Simulation summary

formula; symmetry; system; method; remark; result; experiment
CdHgSe4Zn2; P3m1; pressurized to 6 GPa; DD-r2SCANH; -; calculated minimum vertical band gap 1.544 eV; -
wurtzite FH4N; -; pressurized to 12 GPa; mBJ; -; calculated E_g 11.43 eV; -
FeSi-type ruthenium monosilicide; -; under uniaxial strain of -0.5% in the [110] direction; SOGGA11; without LO-TO splitting; top zone-centre optical mode 438 cm^-1; -
InGaMo2O8; P-3m1; -; LDA; -; calculated E_g 3.25 eV; -
Ge5La; Immm; (100) plane strained biaxially by +2.25%, remaining dimensions unchanged; r²SCAN; without LO-TO splitting; top zone-centre optical mode 207 cm^-1; -
orthorhombic tridymite (silicon dioxide); C2221; -; SCAN+rVV10; -; calculated minimum vertical band gap 6.225 eV; SiO2 (P42/mnm): optical gap 8.75 eV (single crystal, 290 K, optical absorption threshold)
CdMg2O5Zn2; R3m; -; HSEsol+SOC; -; effective mass of electrons 0.32 m_0; -
HfNbMo2; Pm; -; revTPSS; -; volume 17.2 A^3/atom; -
Er3InO; Pm-3m; -; HSE; -; calculated E_g 0.00 eV; -
Ni2RuW; P4/mmm; -; LDA; -; "N(E) within ~0.2 eV of E_F 0.689 states/eV per atom; structural energy difference relative to the I-4m2 form 7.29 meV per atom"; -
AgBr6Fr2Lu; Fm-3m; under uniaxial strain of -1.5% in the [110] direction; B1WC; -; calculated minimum vertical band gap 4.426 eV; -
AlNTi2 MAX phase; -; -; LDA; -; N(E) within ~0.2 eV of E_F 0.469 states/eV per atom; -